* orthorhombic FeAl (iron monoaluminide) (space group Imma, #74): LDA density of states within about 0.2 eV of the Fermi level 0.706 states/eV per atom, mean Fermi velocity 3.253 10⁵ m/s, spin polarisation near the Fermi level -50.68 %, largest spin moment on one atom 2.109 μB [observed: FeAl (Pm-3m): ordered moment = 0 μB (for Fe)]
* monoclinic BaNb₂O₆ (barium metaniobate) (space group C2/m, #12), using the SrNb₂O₆ cell parameters: RS-DDH calculated band gap 5.49 eV [observed: unstrained BaNb2O6 (C2221): band gap = 3.84 eV (powder, diffuse reflectance)]
* cubic InFe₂Mn (space group Fm3̄m, #225): HSE06 (remark: doubtful: it includes the strain energy of another functional's geometry) formation energy 0.57 eV per atom
* cubic AlSr₂AsO₆ (space group Fm3̄m, #225): PET-MAD-S 1.6 (machine-learned potential) (remark: without LO-TO splitting) highest zone-center phonon frequency 779 cm⁻¹
* orthorhombic Al₂Ga₂PAs₃ (space group Fmm2, #42): OFR2 calculated smallest direct gap 1.495 eV
* rhombohedral Zn₅STe₄ (space group R3m, #160): PET-MAD-S 1.6 (machine-learned potential) bulk modulus 51 GPa
* AgInCl3Br (space group P1): LDA (remark: doubtful) hole mass (harmonic mean over directions) 1.075 m_e
* Fe6ZnGe (space group P4/mmm), +0.8% biaxial strain in the (001) plane: LDA calculated band gap 0.00 eV